{"formula": "antifluorite K2Te", "case": "shear strain of +4.5% between the [001] and [110] directions", "xc": "AM05", "electron effective mass [m_0]": 0.31}
{"formula": "Cs2NaBiI6", "sg": "Fm-3m", "case": "+1.5% biaxial strain in the (111) plane", "xc": "r2SCAN meta-GGA", "remark": "doubtful", "electron effective mass [m_0]": 0.35}
{"formula": "K1 O3 Ta1", "sg": "R3m", "xc": "MACE-MPA-0 (machine-learned potential)", "atomic volume [A^3/atom]": 13.1, "measured": "K1 O3 Ta1 (Pm-3m): volume = 12.69 Å³/atom (298 K, diffraction)"}
{"formula": "Co1 Ga8 Y2", "sg": "P4/mmm", "xc": "MACE-MPA-0 (machine-learned potential)", "atomic volume [A^3/atom]": 18.3}
{"formula": "Ag7 Li1", "sg": "Fm-3m", "xc": "GFN1-xTB (tight binding)", "atomic volume [A^3/atom]": 18.4}
{"formula": "ZrN", "sg": "Fm-3m", "case": "at 10 GPa", "xc": "revTPSS", "atomic volume [A^3/atom]": 11.6, "measured": "ZrN (Fm-3m) at ambient pressure: volume = 11.99 Å³/atom (diffraction)"}
{"formula": "B3 Ga1 P4", "sg": "P-43m", "xc": "SCAN", "remark": "without LO-TO splitting", "maximum zone-center phonon frequency (no LO-TO splitting) [cm-1]": 722}
{"formula": "Sc6AlInN8", "sg": "P2/m", "case": "-1% uniaxial strain along [010]", "xc": "PET-OMAD-S (machine-learned potential)", "total energy per atom referenced to zero strain [meV/atom]": 1.238, "tension-positive uniaxial stress [GPa]": -3.650}
{"formula": "rhombohedral Sb", "sg": "R-3m", "case": "ε = +1% along [11-20], all other strain components zero", "xc": "DFT (PBEsol)", "calculated band gap [eV]": 0.00, "measured": "unstrained Sb (amorphous): band gap = 0.1 eV"}
{"formula": "Bi1 Na1 O6 Ti2", "sg": "R3", "case": "ε = +1.6% along [0001], all other strain components zero", "xc": "r2SCAN meta-GGA", "remark": "without LO-TO splitting", "maximum zone-center phonon frequency (no LO-TO splitting) [cm-1]": 810}
{"formula": "Al1 In5 N6", "sg": "R3", "case": "biaxial ε_∥ = -1.2%, (0001) plane", "xc": "PET-OMAD-S (machine-learned potential)", "total energy per atom referenced to zero strain [meV/atom]": 3.667, "average in-plane stress (tensile positive) [GPa]": -3.385}
{"formula": "zinc-blende SiSn", "xc": "MACE-MPA-0 (machine-learned potential)", "empirical Vickers hardness estimate [GPa]": 3.949, "polycrystalline longitudinal sound velocity [km/s]": 4.840, "polycrystalline shear wave velocity [km/s]": 2.420, "elastic Debye temperature θ_D [K]": 268.5}